DFT results

When Cs2NaLuF6 [Fm-3m] is calculated with r²SCAN, the linear pressure coefficient of Eg is 122 meV/GPa, the computed slope of Eg versus the natural logarithm of volume is -4.80 eV, the computed direct-gap volume deformation potential aV is -4.80 eV and the B is 39.2 GPa.
When gamma-Ti3O5 [C2/c] is calculated with r2SCAN+U, the linear pressure coefficient of Eg is -19.1 meV/GPa, the computed slope of Eg versus the natural logarithm of volume is 3.62 eV, the computed direct-gap volume deformation potential aV is 3.62 eV, the fractional change in magnetic moment per fractional change in volume is 0.05 and the B is 190 GPa.
When Rb3AuTe2 [R-3c] is calculated with r2SCAN+rVV10, the linear pressure coefficient of Eg is 148 meV/GPa, the computed slope of Eg versus the natural logarithm of volume is -2.22 eV, the computed direct-gap volume deformation potential aV is -1.75 eV and the B is 15.0 GPa.
We ran r2SCAN+U on NiV₃O₈ (nickel vanadium oxide) [C2] and found that its linear pressure coefficient of Eg is 452 meV/GPa, its computed slope of Eg versus the natural logarithm of volume is -0.70 eV, its computed direct-gap volume deformation potential aV is -0.42 eV, its fractional change in magnetic moment per fractional change in volume is -0.08 and its B is 1.6 GPa.
We ran r2SCAN+rVV10 on BaCaSe2 [R-3m] and found that its linear pressure coefficient of Eg is -47.2 meV/GPa, its computed slope of Eg versus the natural logarithm of volume is 2.18 eV, its computed direct-gap volume deformation potential aV is 1.89 eV and its B is 46.2 GPa.
We ran r2SCAN+U on Y2ZnMnO6 [P21/c] and found that its linear pressure coefficient of Eg is 17.8 meV/GPa, its computed slope of Eg versus the natural logarithm of volume is -3.35 eV, its computed direct-gap volume deformation potential aV is -4.20 eV, its fractional change in magnetic moment per fractional change in volume is 0.41 and its B is 189 GPa.
When H₃OF [Pnma] is calculated with r2SCAN+rVV10, the linear pressure coefficient of Eg is 113 meV/GPa, the computed slope of Eg versus the natural logarithm of volume is -1.81 eV, the computed direct-gap volume deformation potential aV is -1.76 eV and the B is 16.1 GPa.
We ran r2SCAN+rVV10 on YAgTe2 [P3m1] and found that its linear pressure coefficient of Eg is -54.4 meV/GPa, its computed slope of Eg versus the natural logarithm of volume is 2.68 eV, its computed direct-gap volume deformation potential aV is 1.00 eV and its B is 49.3 GPa.
We ran r²SCAN on ZrSrGeO₅ [C2/c] and found that its linear pressure coefficient of Eg is 27.3 meV/GPa, its computed slope of Eg versus the natural logarithm of volume is -2.80 eV, its computed direct-gap volume deformation potential aV is -2.80 eV and its B is 103 GPa.
We ran r2SCAN+U on SrCoF₅ (strontium cobalt fluoride) [C2/c] and found that its linear pressure coefficient of Eg is -2.0 meV/GPa, its computed slope of Eg versus the natural logarithm of volume is 0.12 eV, its computed direct-gap volume deformation potential aV is 0.16 eV, its fractional change in magnetic moment per fractional change in volume is 0.02 and its B is 62.8 GPa.
When K₃B₆O₁₀Cl (KBOC) [R3m] is calculated with r²SCAN, the linear pressure coefficient of Eg is 57.7 meV/GPa, the computed slope of Eg versus the natural logarithm of volume is -3.10 eV, the computed direct-gap volume deformation potential aV is -3.10 eV and the B is 53.7 GPa.
We ran r2SCAN+U on La₂CuCoO₆ (lanthanum copper cobalt oxide) [R-3] and found that its linear pressure coefficient of Eg is 1.6 meV/GPa, its computed slope of Eg versus the natural logarithm of volume is -0.28 eV, its computed direct-gap volume deformation potential aV is -1.10 eV, its fractional change in magnetic moment per fractional change in volume is 0.19 and its B is 179 GPa.
We ran r²SCAN on pyrochlore samarium dititanate (remark: 4f levels left out) and found that its linear pressure coefficient of Eg is 14.8 meV/GPa, its computed slope of Eg versus the natural logarithm of volume is -3.01 eV, its computed direct-gap volume deformation potential aV is -2.46 eV and its B is 202 GPa. Measurements on Sm2Ti2O7 (Fd-3m) find a bulk modulus of 185.4 GPa (pyrochlore, single crystal, single-crystal high-pressure XRD).
We ran r²SCAN on SrCeV₂O₈ (strontium cerium vanadium oxide) [I-4m2] and found that its linear pressure coefficient of Eg is 44.7 meV/GPa, its computed slope of Eg versus the natural logarithm of volume is -4.93 eV, its computed direct-gap volume deformation potential aV is -5.44 eV and its B is 110 GPa.
We ran r2SCAN+U on MnSeO4·H2O [C2/c] and found that its linear pressure coefficient of Eg is -26.2 meV/GPa, its computed slope of Eg versus the natural logarithm of volume is 0.98 eV, its computed direct-gap volume deformation potential aV is 0.52 eV, its fractional change in magnetic moment per fractional change in volume is 0.02 and its B is 37.5 GPa.
We ran r²SCAN on LiInF4 [Pbcn] and found that its linear pressure coefficient of Eg is 47.9 meV/GPa, its computed slope of Eg versus the natural logarithm of volume is -3.47 eV, its computed direct-gap volume deformation potential aV is -3.47 eV and its B is 72.5 GPa.